First-principles data

crystal, space group, system, method, remark, volume [Å³/atom], experiment
MgSnO3, Pm-3m, at a pressure of 10 GPa, PET-MAD-S 1.6+D3(BJ) (machine-learned potential), -, 11.9, -
IrPtSi2, Pmm2, -, GGA-PBE, -, 14.3, -
Co4Ga2O7, P63/mmc, -, PBE+U, -, 11.6, -
Rb2PbO3, Cmc2_1, -, SevenNet-0 (machine-learned potential), -, 21.4, volume 20.34 Å³/atom (diffraction)
GdPd, Cmcm, uniaxial [010] strain of -0.5%, PET-OMat-S (machine-learned potential), -, 23.4, unstrained GdPd (Cmcm): volume 22.41 Å³/atom (diffraction)
Cu2CdGeO4, P-3m1, -, PBE+D3(BJ), -, 11.7, -
VSSe, P3m1, -, DFT-LDA, doubtful, 17.3, -
Ga8P7Sb, Cm, +3% uniaxial strain along [010], PET-OMat-S (machine-learned potential), -, 22.3, -